Computed values

rhombohedral MgCdSTe (space group R3m), +2% biaxial strain in the (10-10) plane | HSE06@PBE | calculated smallest direct gap 1.216 eV
α-trisilicon tetranitride, +0.8% biaxial strain in the (11-20) plane | DFT (PBE) | strain normal to the (11-20) plane -0.556 %
hexagonal ZrKPBr2 (space group P-6m2) | GW (G₀W₀@LDA) | calculated band gap 1.39 eV
rhombohedral lithium bismuth sulfide LiBiS3 (space group R-3c) | SevenNet-l3i5 (machine-learned potential) (remark: doubtful: it relaxed to a cell whose proportions differ from the given one's by over 8%) | lowest optical phonon at the zone centre (negative if imaginary) -108.2 cm⁻¹
Hf3ZrO8 (space group Amm2), +5.4% shear strain between [010] and [100] | MACE-MPA-0 (machine-learned potential) | energy relative to the unstrained cell 18.20 meV/atom | shear stress 9.428 GPa
BiSb3SeTe5, isolated sheet | HSEsol (remark: doubtful) | ionization potential 5.36 eV
rhombohedral yttrium gallium oxide YGaO3 (space group R32) | SevenNet-l3i5+D3(BJ) (machine-learned potential) (remark: without LO-TO splitting) | highest zone-center phonon frequency 623 cm⁻¹
orthorhombic magnesium zinc oxide MgZn3O4 (space group Pmm2) | DFT (PBE) | energy relative to the I-42m order 1.146 meV/atom
trigonal AlGaAsSb (space group P3m1), at 1 GPa | CHGNet 0.3.0 (machine-learned potential) | lowest optical phonon at the zone centre (negative if imaginary) 37.65 cm⁻¹
tetragonal yttrium palladium indium germanide Y2PdInGe4 (space group P4/mmm) | PET-OMAD-S (machine-learned potential) | volume 19.3 Å³ per atom
rhombohedral Zr2Sn2CGe3 (space group R3m) | DFT (PBEsol) | formation energy 0.26 eV per atom
monoclinic scandium indium nitride ScInN2 (space group C2/m) | DFT-LDA | volume 11.6 Å³ per atom
cubic lanthanum aluminum germanide La3AlGe (space group Pm-3m) | PW91 | density of states within about 0.2 eV of the Fermi level 1.093 states/eV per atom
monoclinic silver copper tin antimonide Ag4Cu5Sn2Sb (space group Cm), -1.5% biaxial strain in the (001) plane | DFT (PBEsol) | lattice constant a 14.26 Å | lattice constant b 4.041 Å | lattice constant c 7.702 Å | density 9.691 g/cm³ | mean distance to the nearest neighbour 2.728 Å | shortest distance from Sb to its first shell of neighbours 2.703 Å
cubic intermetallic ZrRh (space group Pm-3m) | DFT (PBE) | bulk modulus 166 GPa
tetragonal intermetallic ZrAg (space group P4/mmm) | PET-MAD-S 1.6 (machine-learned potential) | volume 19.8 Å³ per atom [experiment: ZrAg (P4/nmm): volume = 19.85 Å³/atom (diffraction)]
monoclinic zinc cadmium lead oxide ZnCdPb4O6 (space group Cm), on the lattice of ZnCdSn4O6 | DFT (PBE) | calculated smallest direct gap 1.521 eV
orthorhombic Re4Y2SiGeC2 (space group Amm2), at 6 GPa | DFT (PBEsol) | density of states within about 0.2 eV of the Fermi level 0.476 states/eV per atom
tetragonal perovskite monostrontium ruthenate (space group I4/mcm) | DFT (PBE) | formation energy -1.81 eV per atom
orthorhombic sodium nickel oxide Na2NiO2 (space group Immm) | r2SCAN meta-GGA (remark: without LO-TO splitting) | highest zone-center phonon frequency 615 cm⁻¹
trigonal SiGe (space group P3m1) | MS2 | calculated band gap 0.97 eV [experiment: Si0.5Ge0.5 (alloy, amorphous): optical gap = 1.45 eV (film, hydrogenated a-Si,Ge:H, about 50 at.% Ge, glow discharge, Tauc plot)]
rhombohedral Pb2SSe (space group R-3m) | DFT-LDA | shear modulus (Hill average) 35.51 GPa | Young's modulus (Hill average) 89.45 GPa | elastic constant C11 107.2 GPa | elastic constant C12 31.29 GPa | elastic constant C13 47.74 GPa | elastic constant C33 89.84 GPa
rhombohedral KNaNb2O6 (sodium potassium niobate) (space group R3m), +2.4% shear strain between [0001] and [1-100] | r2SCAN meta-GGA (remark: doubtful) | hole mass (harmonic mean over directions) 1.623 m_e
monoclinic CSi9 (space group Cm), -3.6% uniaxial strain along [001], other dimensions held | GFN1-xTB (tight binding) | energy relative to the unstrained cell 16.11 meV/atom | uniaxial stress, positive in tension -7.499 GPa
Ge2Si5C5 (space group Cm) | MACE-MPA-0 (machine-learned potential) (remark: doubtful: it relaxed to a cell whose proportions differ from the given one's by over 8%) | lowest optical phonon at the zone centre (negative if imaginary) 97.94 cm⁻¹
NaCl-type potassium bromide, at 3 GPa | DFT (PBE) | calculated smallest direct gap 4.818 eV [experiment: KBr (rock salt, Fm-3m) at ambient pressure: band gap = 7.4 eV (mostly low-temperature values)]
monoclinic cadmium zinc oxide CdZn5O6 (space group Cm), +2% uniaxial strain along [100] | PET-OMAD-S (machine-learned potential) | energy relative to the unstrained cell 1.454 meV/atom | uniaxial stress, positive in tension 1.956 GPa
cubic NbHfSrPbO6 (space group F-43m) | DFT (PBEsol) | density of states within about 0.2 eV of the Fermi level 0.336 states/eV per atom
monoclinic Ga2AlTl3S3Se3 (space group Cm) | PET-MAD-S 1.6+D3(BJ) (machine-learned potential) (remark: without LO-TO splitting) | highest zone-center phonon frequency 360 cm⁻¹
trigonal NbSn3S5Se3 (space group P3m1) | rev-vdW-DF2 | volume 22.6 Å³ per atom
hexagonal Cr2PBi (space group P-6m2) | revPBE | density of states within about 0.2 eV of the Fermi level 0.509 states/eV per atom | mean Fermi velocity 3.760 10⁵ m/s | spin polarisation near the Fermi level 1.10 % | largest spin moment on one atom 2.731 μB
tetragonal potassium sodium lithium selenide KNaLi2Se2 (space group P4mm), -2% biaxial strain in the (001) plane | DFT (PBE) (remark: without LO-TO splitting) | highest zone-center phonon frequency 388 cm⁻¹